Formula, Space group, Case, Theory, Result, expt.
FeCo2Ga, Fm-3m, -1.6% biaxial strain in the (001) plane, r2SCAN meta-GGA, calculated band gap Eg 0.00 eV, "unstrained FeCo2Ga (Fm-3m): band gap = 0 eV (metallic, no gap)"
Mg2PdAl, P4/mmm, -3.6% uniaxial strain along [100], WC, density of states within about 0.2 eV of the Fermi energy 0.335 states/eV per atom; average band velocity magnitude at EF 9.248 10⁵ m/s, -